## delafossite cuprous aluminate (R-3m)
r²SCAN+rVV10 results
bulk modulus K: 192 GPa
experiment: bulk modulus 200 GPa (high-pressure X-ray diffraction)

## LiSbS2 (R-3)
r²SCAN+D4 results
bulk modulus K: 26 GPa

## PdBi3 (P-3m1)
r²SCAN results
bulk modulus K: 66 GPa

## In3GaN4 (I-42m)
r²SCAN+rVV10 results
bulk modulus K: 156 GPa

## Mg2InN (P63/mmc)
r²SCAN+rVV10 results
bulk modulus K: 68 GPa

## PdIn11W12O48 (Cm)
r²SCAN+U results
bulk modulus K: 205 GPa

## C2O5F2 (P41212)
r²SCAN+rVV10 results
bulk modulus K: 16 GPa

## CsNaLiAlO3 (Cc)
r²SCAN results
bulk modulus K: 52 GPa

## MnHfMoO7 (P-3)
r²SCAN+U+rVV10 results
bulk modulus K: 73 GPa

## YNiGe (I41md)
r²SCAN results
bulk modulus K: 111 GPa

## LaCrO4 (lanthanum chromate(V)) (I41/a)
r²SCAN+U results
bulk modulus K: 135 GPa

## MgMn3Au2Te12 (Pm)
r²SCAN results
bulk modulus K: 32 GPa